First-principles data

## ordered Ge₁.₅Si₁.₅N₄ in P-6, hexagonal, ε_biax = +1.5% in the (0001) plane
PBE0@PBE results
computed smallest direct gap: 5.145 eV

## matlockite-type BaFCl in P4/nmm, tetragonal, under 3 GPa
HSE06@PBE results
computed smallest direct gap: 6.782 eV

## Si₂P₂O in Cmc2₁, orthorhombic
HSE06@PBE results
computed smallest direct gap: 2.268 eV

## ordered Mg₀.₂₅Zn₀.₇₅Te in Pm, monoclinic
PBE0@PBE results
computed smallest direct gap: 2.921 eV
experiment: Mg0.25Zn0.75Te (alloy, F-43m): band gap = 2.4 eV (UV-vis-NIR transmittance)

## Pb10S9Se in C2/m, +4.5% uniaxial strain along [001], other dimensions held
DFT-r2SCAN results
remark: doubtful: the cells may differ in a second way, such as a distortion that only some of them made, so their differences needn't come from the stated change
computed smallest direct gap: 0.871 eV

## O1-NiO2 in P-3m1, +1.5% biaxial strain in the (0001) plane, other dimensions held
DFT-HSE06 results
computed smallest direct gap: 2.409 eV

## Sn₇ZnO₈ in Pmm2, orthorhombic, ε_biax = -1% in the (001) plane
HSE06@PBE results
computed smallest direct gap: 1.829 eV

## ordered Ga₀.₅Al₀.₅N in P3m1, trigonal, ε_biax = -3% in the (0001) plane
GW (G0W0 from PBEsol) results
computed smallest direct gap: 3.796 eV

## ordered SnS₁.₂₅Se₀.₇₅, sheet
PW91 results
computed smallest direct gap: 1.035 eV

## HfPbO4 in P-4m2, at 5 GPa
GLLB-SC results
computed smallest direct gap: 2.096 eV

## forsterite (Mg2SiO4) in Pnma, at 1.5 GPa
DFT-PBEsol results
computed smallest direct gap: 4.779 eV
experiment: Mg2SiO4 (forsterite, Pnma) at ambient pressure: band gap = 7.8 eV

## HfSnSi2O8 in P2, -1% biaxial strain in the (010) plane
DFT-r2SCAN results
computed smallest direct gap: 4.398 eV